Simulation summary

At the B3LYP level, AlBi2FeO6 (R3, no. 146) shows a largest local spin magnetic moment μ_spin of 4.119 μ_B. At the DFT-PBEsol level, CoF8Mg3 (Cmmm, no. 65) (+2% (100) biaxial strain) shows a largest local spin magnetic moment μ_spin of 2.687 μ_B and an avg. in-plane stress (+ = tension) of 4.669 GPa. At the DFT-r2SCAN level, ReMnPt4Ga2 (R-3m) (at 1.5 GPa) (remark: doubtful: the cell may not be fully relaxed) shows a largest local spin magnetic moment μ_spin of 3.915 μ_B. According to PBE+U, Ca4O12RuV3 (I4/mmm, no. 139) has a largest local spin magnetic moment μ_spin of 1.170 μ_B. At the DFT-r2SCAN level, cubic CuO4Rh2 shows a largest local spin magnetic moment μ_spin of 0.307 μ_B. In experiments on CuO4Rh2 (tetragonally distorted spinel, I41/amd), the ordered moment is 0.56 μB (powder, for Cu, 4 K, neutron scattering). According to DFT-PBE, Fe4Mo10Ru (Amm2, no. 38) has a largest local spin magnetic moment μ_spin of 1.620 μ_B. At the vdW-DF-cx level, La2NiO6Ti (Fm-3m, no. 225) shows a largest local spin magnetic moment μ_spin of 1.509 μ_B. In experiments on La2NiO6Ti (P21/c), the ordered moment is 2.05 μB (for Ni, 1.5 K, neutron powder diffraction). At the DFT-HSE06 level, MoV3O8 (C2/m) (+1.5% biaxial strain in the (001) plane, other dimensions held) shows a largest local spin magnetic moment μ_spin of 1.426 μ_B. At the PBE+U level, BaMn2B2O6 (I4/mcm) shows a largest local spin magnetic moment μ_spin of 4.600 μ_B. According to DFT-HSE06, ordered Mg0.5Cd0.5Cr2Se4 (F-43m, no. 216) (ferromagnetic order) has a largest local spin magnetic moment μ_spin of 3.203 μ_B. According to DFT-PBE, Co4In5La11Tl4 (Cmmm, no. 65) has a largest local spin magnetic moment μ_spin of 0.000 μ_B. At the DFT-PBEsol level, CrN (I4/mmm) (at 10 GPa) shows a largest local spin magnetic moment μ_spin of 2.016 μ_B. In the lab, CrN (phase not stated) at ambient pressure shows an ordered moment of 2.36 μB (for Cr, 4.2 K, low-temperature distorted phase, neutron diffraction). According to revPBE, CoGa2O4 (Fd-3m) (+2% uniaxial strain along [110], other dimensions held) has a largest local spin magnetic moment μ_spin of 2.623 μ_B. At the DFT (LDA) level, Fe2O4Si (Fmm2, no. 42) shows a largest local spin magnetic moment μ_spin of 3.255 μ_B. Experimentally, Fe2O4Si (Pnma) has an ordered moment of 4.41 μB (single crystal, for Fe, single-crystal neutron diffraction). According to PBE+U, F5KMnPt (Imma, no. 74) has a largest local spin magnetic moment μ_spin of 4.660 μ_B. According to DFT-r2SCAN, CoCrGeO4 (Pnma, no. 62) has a largest local spin magnetic moment μ_spin of 3.630 μ_B. At the DFT-PBEsol level, MnCd4S5 (P3m1) shows a largest local spin magnetic moment μ_spin of 4.228 μ_B. According to r2SCAN+rVV10, MnPS3 (C2/m, no. 12) (+0.75% uniaxial deformation along [010]) has a largest local spin magnetic moment μ_spin of 4.379 μ_B, a strain energy of 0.342 meV/atom and a uniaxial stress (tension positive) of 0.743 GPa. When unstrained MnPS3 (C2/m) is measured, the ordered moment is 4.43 μB (for Mn, by neutron diffraction). According to DFT-r2SCAN, InMnO4Zn (Imma, no. 74) has a largest local spin magnetic moment μ_spin of 3.770 μ_B. At the WC level, Ni2TiW (P4/mmm, no. 123) (remark: doubtful) shows a largest local spin magnetic moment μ_spin of 0.010 μ_B. According to HSEsol, stannite Cu2MnS4Sn (+1.5% (001) biaxial strain) has a largest local spin magnetic moment μ_spin of 4.169 μ_B. Experiment gives unstrained Cu2MnS4Sn (I-42m) an ordered moment of 4.28 μB (single crystal, for Mn, 2 K, single-crystal neutron diffraction). At the DFT-r2SCAN level, ilmenite-type MnSnO3 (R-3) (+0.75% shear strain between [11-20] and [0001]) (remark: not the ground state) shows a largest local spin magnetic moment μ_spin of 4.529 μ_B. According to DFT-PBE, Ni2SbY5 (I4/mcm, no. 140) has a largest local spin magnetic moment μ_spin of 0.000 μ_B. According to DFT-r2SCAN, Sr3Ti2CrO9 (Cmmm) has a largest local spin magnetic moment μ_spin of 2.060 μ_B. At the rev-vdW-DF2 level, TaMo3S5Se3 (P3m1) (+1% biaxial strain in the (0001) plane) (remark: doubtful) shows a largest local spin magnetic moment μ_spin of 0.196 μ_B. According to DFT-r2SCAN, melilite CoO7Si2Sr2 has a largest local spin magnetic moment μ_spin of 2.660 μ_B. When CoO7Si2Sr2 (P-421m) is measured, the ordered moment is 2.86 μB (single crystal, for Co, 2.3 K, single-crystal neutron diffraction). According to PBE+U, GdNi5As3 (Cmcm) has a largest local spin magnetic moment μ_spin of 6.940 μ_B. According to DFT-PBEsol, MnCo3PbGa3 (R3) (-2% biaxial strain in the (0001) plane) has a largest local spin magnetic moment μ_spin of 2.978 μ_B, a strain energy of 5.566 meV/atom and an avg. in-plane stress (+ = tension) of -3.375 GPa. According to DFT-r2SCAN, a two-dimensional (2D) nanosheet of SSeV (cell parameters taken from MoSSe) has a largest local spin magnetic moment μ_spin of 1.079 μ_B. According to SCAN, FeGa2Te4 (P-42m, no. 111) (+2% (001) biaxial strain) has a largest local spin magnetic moment μ_spin of 3.291 μ_B. According to DFT-PBEsol, F3LiV (R-3, no. 148) (+0.5% (0001) biaxial strain) has a largest local spin magnetic moment μ_spin of 2.313 μ_B, a strain energy of -0.066 meV/atom and an avg. in-plane stress (+ = tension) of 0.404 GPa. According to PBE+U, Co2Cs2F9Rb (P63/mmc, no. 194) has a largest local spin magnetic moment μ_spin of 3.230 μ_B.